We ran r²SCAN on RbLi2Bi [Fm-3m] and found that its volume is 27 Å³/atom.
We ran r²SCAN on aluminium sulfide [I4_1md] (remark: doubtful: two programs disagree under PBEsol) and found that its volume is 24 Å³/atom.
When ZnBeO2 [I-42d] is calculated with r²SCAN, the volume is 9 Å³/atom.
We ran PBEsol on ZnYMgGe2 [P3m1] and found that its volume is 21 Å³/atom.
When MoGeSi [I4mm] is calculated with HSE06, the volume is 14 Å³/atom.
When NiV4 [C2/m] is calculated with MACE-MPA-0 (machine-learned potential), the volume is 13 Å³/atom.
We ran PBEsol on AgAuTe2 [P3m1] and found that its volume is 29 Å³/atom.
We ran r²SCAN on RuNiCu2Al4 [Pmmm] and found that its volume is 13 Å³/atom.
When TiTaWAl [F-43m] is calculated with PBEsol, the volume is 16 Å³/atom.
When InCu2Au2 [C2/m] is calculated with HSE06, the volume is 16 Å³/atom.
We ran r2SCAN+D3(BJ) on PtSrO3 [P6_322] and found that its volume is 15 Å³/atom.
When CaCs2S2 [Ibam] is calculated with LDA, the volume is 34 Å³/atom.
In the lab, SiO2 (P41212) shows a volume of 14.35 Å³/atom (diffraction). We ran r²SCAN on alpha-cristobalite SiO2 [P41212] and found that its volume is 14 Å³/atom.
When Sn2Cu2Ni [P-6m2] is calculated with AM05, the volume is 16 Å³/atom.
We ran PET-MAD-S 1.6 (machine-learned potential) on B2PAs [I-42d] (-4.5% uniaxial strain along [110]) and found that its volume is 12 Å³/atom.
We ran BLYP on hafnium titanate [P-42_1m] and found that its volume is 12 Å³/atom.